Within revM11, α-beryllium oxide is found to have a calculated band gap of 15.72 eV. In experiments on it, the band gap is 10.59 eV (ground-state structure, not zinc-blende; at Γ).

the Ta-Pd compound TaPd₂ [Cmcm, no. 63] ((001)-plane biaxial strain: +1.6%, cell clamped out of plane) was studied in MACE-MPA-0 (machine-learned potential) (remark: doubtful), where its lowest optical phonon frequency at Γ (imaginary shown as negative) equals 117.3 cm⁻¹.

Within PET-OMat-S (machine-learned potential), the W-Ni-Pt compound WNi₃Pt [Cm, no. 8] is found to have a transverse acoustic velocity vT in polycrystalline form of 2.524 km s⁻¹ and an elastic-constant Debye temperature TD of 360.9 K.

SrLaNaSSe₂ [Cmcm, no. 63] was studied in HSE06, where its calculated band gap equals 2.59 eV.

the rubidium potassium telluride RbKTe [P4/nmm, no. 129] was studied in SevenNet-0 (machine-learned potential), where its shear modulus (VRH average) equals 6.07 GPa, its VRH Young's modulus equals 15.55 GPa, its C11 equals 15.87 GPa, its C12 equals 7.75 GPa, its C13 equals 8.70 GPa and its C33 equals 28.47 GPa.

Within PBEsol, Re5Ga [Cmmm] (+3% biaxial strain in the (100) plane, other dimensions held) (remark: without LO-TO splitting) is found to have a highest phonon wavenumber at q = 0 (without LO–TO splitting) of 182 cm⁻¹.

ZrHf2SSe5 [P3m1] was studied in rVV10, where its C13 equals 11.49 GPa, its C33 equals 43.46 GPa, its C44 equals 10.97 GPa and its Poisson's ratio (Voigt–Reuss–Hill average) equals 0.236.

Within PBEsol, the Ba-Lu-Pd-Ga compound BaLuPd₂Ga₂ [P3̄m1, no. 164] is found to have a C33 of 74.44 GPa, a C44 of 11.45 GPa, a Drude plasma energy ħω_p averaged over directions of 4.266 eV, an ωp (basal plane) of 4.816 eV, a bulk resistivity × MFP, directional mean of 14.30 10⁻¹⁶ Ω m² and a bulk resistivity × MFP, basal plane of 11.87 10⁻¹⁶ Ω m².

Within GW (G0W0@PBEsol), alpha-beryllium sulfate (P = 1.5 GPa) is found to have a calculated lowest direct band-gap energy E_dir of 10.73 eV.

Within PBEsol, MgZnHg₄Se₄Te₂ [Cm, no. 8] (P = 8 GPa) is found to have a lowest optical phonon frequency at Γ (imaginary shown as negative) of 19.22 cm⁻¹.

Within HSE03, MnBeGeSiAs₄ [I4̄, no. 82] is found to have a magnetic moment per atom of 0.62 μ_B/atom.

Within LDA, the zirconium indium nitride Zr₆In₂N [Fm3̄m, no. 225] is found to have a density of electronic states g(E) within roughly 0.2 eV on either side of the Fermi level of 1.154 states/eV per atom.

Within LDA, CuGe₂As₃ [Cc, no. 9] (remark: doubtful: it includes the strain energy of another functional's geometry) is found to have a formation energy from the elements of -0.01 eV per atom.

MgBe₂SeS₂ [Cc, no. 9] was studied in PBEsol+D3(BJ), where its calculated band gap equals 2.86 eV.

Within r2SCAN, the Ti-W-Pd compound Ti₄WPd₃ [P4/mmm, no. 123] is found to have a ρ of 9.196 g/cm³, an average distance from each atom to its closest neighbor of 2.709 Å, a unit-cell edge length a of 3.241 Å, a unit-cell edge length c of 11.94 Å and an average nearest-neighbor distance at the 12-coordinate W site of 2.867 Å.

B1 indium phosphide was studied in GFN1-xTB (tight binding), where its mean atomic volume equals 20.1 Å3/atom. When InP (F-43m) is measured, the volume is 25.41 Å³/atom (diffraction).

ThCdNAs [R-3m] (+1.5% uniaxial strain along [11-20], other dimensions held) was studied in SevenNet-0+D3(BJ) (machine-learned potential) (remark: without LO-TO splitting), where its highest phonon wavenumber at q = 0 (without LO–TO splitting) equals 553 cm⁻¹.

VFeSb [P63/mmc] was studied in LDA (remark: doubtful), where its formation energy from the elements equals -0.04 eV per atom.

Pb5Se4Te [R-3m] (at 6 GPa) was studied in PBEsol, where its lowest optical phonon frequency at Γ (imaginary shown as negative) equals 40.85 cm⁻¹.

the molybdenum tantalum niobium carbide MoTa₃Nb₂C₃ [P3m1, no. 156] was studied in PET-OMat-S (machine-learned potential), where its mean atomic volume equals 13.8 Å3/atom.

Sn2PbSi [P3m1] (at 4.5 GPa) was studied in LDA, where its mean atomic volume equals 28.7 Å3/atom.

the zirconium gallium nitride Zr₂GaN [R3̄m, no. 166] (in the Ti₂GaN lattice) was studied in r²SCAN+D3(BJ)-ATM, where its density of electronic states g(E) within roughly 0.2 eV on either side of the Fermi level equals 0.264 states/eV per atom and its ⟨vF⟩ equals 6.173 10⁵ m/s.

Within r2SCAN, Ba₃SrSSe₃ [Pmmm, no. 47] is found to have a hole effective mass mh* harmonically averaged over directions of 0.551 m₀, a Γ-point frequency of the computational cell's topmost phonon branch of 192.4 cm⁻¹ and a ΔE_mix vs. Pmmm Ba₄SSe₃ and Pmmm Sr₄SSe₃ of 10.82 meV per atom.

cobalt monosilicide [Pnma, no. 62] was studied in r2SCAN, where its density of electronic states g(E) within roughly 0.2 eV on either side of the Fermi level equals 0.478 states/eV per atom.